formula & symmetry & theory & result & experimental value \\
\hline
NaO & Fddd & a learned potential, on a structure that the potential relaxed and DFT didn't & equilibrium volume V$_0$ from ML force field relaxation only (no DFT relaxation) 11.41 Å³/atom; ΔE$_f$ with both energy and relaxation from an ML potential instead of DFT -1.160 eV per atom; machine-learned force field energy above the hull of competing phases (MLFF-optimised geometry, not optimised by DFT) 126 meV per atom & Na2O2 (P-62m): formation enthalpy = -510.9 kJ/mol (298 K); NaO (P-62m): volume = 12.40 Å³/atom (diffraction) \\
CeNH & F$\bar{4}$3m & derived from r²SCAN and from the RPA on formation and cohesion (on PBE's orbitals) & shift in formation energy E$_f$ due to the RPA correction 0.10 eV per atom & - \\